First-principles data

With DFT-HSE06, we obtain for PtFeBiO6 (#163) a largest absolute integrated magnetization in any Fe atomic sphere of 3.97 μ_B.
With DFT-r2SCAN, we obtain for LaSeS (P4/nmm) a K0 of 78 GPa.
Calculations on CdSnGeBr6 (P-31c) with r2SCAN+rVV10 yield a calculated Eg^dir (with SOC) of 1.92 eV.
With DFT-r2SCAN, we obtain for PuTh2CeS4 (#10) a formation energy per atom of -2.1 eV atom⁻¹.
Calculations on ZnPd2Ti (#139) with DFT-r2SCAN yield an ε2 at 3 eV excluding the intraband (Drude) term of 17 and an ε2 at 5 eV excluding the intraband (Drude) term of 7.8.
With r2SCAN+rVV10, we obtain for GeS2 (germanium disulfide) (#137) a mean net atomic charge of Ge from Bader analysis of 1.40 e and a mean net atomic charge of S from Bader analysis of -0.70 e.
With r2SCAN+rVV10 shifted to the HSE06 gap, we obtain for LuO4N (#39) a static index of refraction (electronic only) of 1.83, an electronic part of the relative permittivity (εel) of 3.35, a refractive index at 589 nm of 1.86, a Δn (long-wavelength limit) of 0.120, a birefringence at 589 nm of 0.131 and an Abbe number of 41.
Calculations on GaPt2Ba (#59) with DFT-r2SCAN yield a colour parameter L* of 79, an a* coordinate in CIELAB color space of 2, a b* value of 9 and a C* of 9.
With DFT-r2SCAN, we obtain for CuTi11P8 (#55) an electron occupation of the 3d subshell per titanium atom of 3.0, a mean energy of the filled titanium 3d states measured from the Fermi level of -2.24 eV, an electron occupation of the 3d subshell per copper atom of 9.6, a mean energy of the filled copper 3d states measured from the Fermi level of -3.80 eV, an electron occupation of the 3p subshell per phosphorus atom of 3.9 and a mean energy of the filled phosphorus 3p states measured from the Fermi level of -4.15 eV.
Calculations on InHF (#12) with r2SCAN+rVV10 yield an electronic DOS at the Fermi energy of 0.064 per eV per atom.
Calculations on Sn3NiZr5 (#193) with DFT-r2SCAN yield an atomic volume of 21 A^3/atom.
Calculations on Al3Zr3Si2 (#189) with DFT-r2SCAN yield a magnitude of the Al quadrupole coupling constant of 4.88 MHz, a position of the highest-frequency peak in the aluminum NQR spectrum of 1.45 MHz, a principal component of the electric field gradient at the silicon site of -1.53 ×10²¹ V/m² and an EFG asymmetry parameter η at the Si site of 0.00.
Calculations on BiSnPt6 (#123) with DFT-r2SCAN yield an average Bader volume of Pt of 17.6 Å^3, an average Bader volume of Sn of 13.4 Å^3 and an average Bader volume of Bi of 16.9 Å^3.
Calculations on Cs4LaAc3Te8 (R-3m) with r2SCAN+rVV10 yield an energy above hull (E_hull) of 2 meV per atom, a cohesion energy of 4.20 eV atom⁻¹, a D_calc of 5.48 g/cm^3 and a ΔHf (incl. SOC) of -1.767 eV atom⁻¹.
With DFT-r2SCAN, we obtain for AlRh6Fe (#12) a logarithmic volume derivative of the magnetic moment of 0.84 and a B of 241 GPa.
Calculations on TiFrI3 (#12) with r2SCAN+U+rVV10 yield a me* of 17.00 m0.
With DFT-r2SCAN, we obtain for PdRuLa3 (#2) a formation energy per atom of -0.5 eV atom⁻¹.
Calculations on In3MnO6 (#148) with r2SCAN+U yield an energy above hull (E_hull) of 48 meV per atom and a D_calc of 6.60 g/cm^3.
Calculations on SnTl3Na3O8 (#166) with DFT-HSE06 yield a calculated smallest valence-to-conduction band separation at the same k-point of 2.16 eV, a calculated SOC-corrected band gap of 2.15 eV and a calculated Eg^dir (with SOC) of 2.15 eV.
With DFT-r2SCAN, we obtain for Sc2Sb (#139) an intraband plasma frequency of 2.83 eV, a √⟨v_F²⟩ of 2.89 ×10⁵ m/s, a ρ0λ product of 18.8 ×10⁻¹⁶ Ω m², a min. plasma freq. of 2.40 eV, an ωp,max of 3.03 eV and a ρ0λ along the best axis of 16.3 ×10⁻¹⁶ Ω m².
With DFT-r2SCAN, we obtain for ThRuH6 (R-3m) a shear modulus G of 60.3 GPa, an elastic modulus (E) of 152 GPa, a ν of 0.26, a D_calc of 8.25 g/cm^3, a B of 103 GPa and a universal anisotropy index A^U of 0.42.
Calculations on CsMo3Te3 (P63/m) with r2SCAN+rVV10 yield an electron occupation of the 5p subshell per cesium atom of 6.0, a mean energy of the filled cesium 5p states measured from the Fermi level of -9.72 eV, an electron occupation of the 4d subshell per molybdenum atom of 5.2, a mean energy of the filled molybdenum 4d states measured from the Fermi level of -3.16 eV, an electron occupation of the 5s subshell per tellurium atom of 1.8 and a mean energy of the filled tellurium 5s states measured from the Fermi level of -12.06 eV.
With r2SCAN+U, we obtain for VTi3La2O10 (#21) a nearest-neighbour bond length d(Ti–O) of 1.82 Å, a nearest-neighbour bond length d(V–O) of 1.95 Å and a nearest-neighbour bond length d(La–O) of 2.42 Å.
With DFT-r2SCAN, we obtain for rock-salt HgSe (Fm-3m) a shear modulus G of 16.7 GPa, an elastic modulus (E) of 46.2 GPa, a ν of 0.39, a D_calc of 9.83 g/cm^3, a B of 67.1 GPa and a universal anisotropy index A^U of 0.35. In experiments on HgSe (F-43m), the shear modulus is 14.8 GPa (isotropic average of measured elastic constants), the Poisson's ratio is 0.361 (isotropic average of measured elastic constants) and the bulk modulus is 50 GPa. In experiments on HgSe (sphalerite, F-43m), the density is 8.239 g/cm³ (298 K, X-ray density).